PET-OMat-S (machine-learned potential) gives Pb3S4Se2Sn3 (P3m1) (-1% uniaxial strain along [0001]) (remark: without LO-TO splitting) a highest-frequency Γ mode without LO–TO splitting of 220 cm-1.
In experiments on MgNaSb (P4/nmm), the volume is 27.57 Å³/atom (diffraction). GGA-PBEsol gives MgNaSb (P4/nmm) a mean atomic volume of 26.9 Å³ per atom.
HISS predicts that Co2In3Ni (P4/mmm) has a theoretical VBM–CBM gap of 0.00 eV.
r²SCAN predicts that LaNi4Si (Cmmm) has a ρ_calc of 7.866 g/cm³, an average nearest-neighbor distance ⟨d_NN⟩ of 2.463 Å, a lattice parameter along the a axis of 5.214 Å, a unit-cell edge length b of 8.228 Å, a c-axis length of 3.954 Å and a ⟨d_NN⟩ (Si site, 8-fold coordination) of 2.399 Å.
optB88-vdW predicts that At2Cd (R-3m) (at 1.5 GPa) has a theoretical VBM–CBM gap of 1.24 eV.
B1WC predicts that Al2GaIn2Sb5 (R3m) (at 1 GPa) has a theoretical VBM–CBM gap of 0.68 eV.
HSE gives Rb3AuI2 (I4/mmm) a theoretical minimum direct energy gap of 3.530 eV.
optPBE-vdW predicts that C2CaN2Se2 (C2/c) (+3.6% uniaxial strain along [010]) has a mean atomic volume of 19.4 Å³ per atom.
HISS predicts that NiAgIn4 (P4/mmm) (at 1.5 GPa) has a softest optical mode frequency at q = 0 (negative if unstable) of 76.36 cm-1.
HSE predicts that Ba2HfO6Zr (Fm-3m) (-3% biaxial strain in the (001) plane) has a theoretical minimum direct energy gap of 4.889 eV, a total energy per atom referenced to zero strain of 35.10 meV atom⁻¹ and a mean in-plane stress σ_∥ (positive = tensile) of -13.37 GPa.
GGA-PBEsol gives F5Fr2NbO (I4mm) (-4.5% uniaxial strain along [100], other dimensions held) a softest optical mode frequency at q = 0 (negative if unstable) of 33.58 cm-1, a mean clamped-ion dielectric constant of 2.427 and an isotropically averaged refractive index n(λ → ∞) of 1.558.
optPBE-vdW gives Sc3AlSi2 (Immm) (+2.25% shear strain between [100] and [010]) an electronic DOS in a window of about ±0.2 eV centered on the Fermi energy of 0.613 states/eV per atom, a total energy per atom referenced to zero strain of 2.901 meV atom⁻¹ and a shearing stress (τ) of 2.176 GPa.
DD-RSH-CAM predicts that Al3Ga2P2Sb3 (R3m) (at 6 GPa) has a theoretical minimum direct energy gap of 1.109 eV.
HSE gives AuBa2 (P-3m1) a formation enthalpy of -0.50 eV atom⁻¹.
GGA-PBEsol gives Pb3Ge2Si (Imm2) a softest optical mode frequency at q = 0 (negative if unstable) of 32.43 cm-1.
GGA-PBEsol predicts that BiI6InRb2 (R-3) (-1.2% biaxial strain in the (11-20) plane) has a mean atomic volume of 45.9 Å³ per atom.
GGA-PBEsol predicts that KRbCdZn2Se4 (Cm) has a formation enthalpy of -0.84 eV atom⁻¹.
GGA-PBEsol predicts that AlMgY (P-62m) has an electrical resistivity at 300 K of 84.9 μΩ cm.
GGA-PBEsol gives MgHfGeO5 (Cmc21) a formation enthalpy of -2.61 eV atom⁻¹.
GGA-PBEsol predicts that Ge4PbSi3 (R3m) (-1.5% biaxial strain in the (0001) plane) (remark: without LO-TO splitting) has a highest-frequency Γ mode without LO–TO splitting of 387 cm-1.
HSE gives Al2SiTe (I-42d) a theoretical minimum direct energy gap of 1.607 eV.
PET-OMAD-S (machine-learned potential) predicts that Ga5PAsSb3 (R3m) (+0.8% biaxial strain in the (10-10) plane) has a softest optical mode frequency at q = 0 (negative if unstable) of 33.66 cm-1.
MS0 predicts that Cu2InO2ScTe2 (P4mm) (at 15 GPa) has a mean atomic volume of 15.1 Å³ per atom.
r²SCAN predicts that HfTiCu (I4mm) (+3% uniaxial strain along [100], other dimensions held) has an electronic DOS in a window of about ±0.2 eV centered on the Fermi energy of 0.511 states/eV per atom, a mean Fermi velocity ⟨v_F⟩ of 3.393 10⁵ m/s, a total energy per atom referenced to zero strain of 9.079 meV atom⁻¹ and a stress along the uniaxial loading direction (positive for tension) of 5.644 GPa.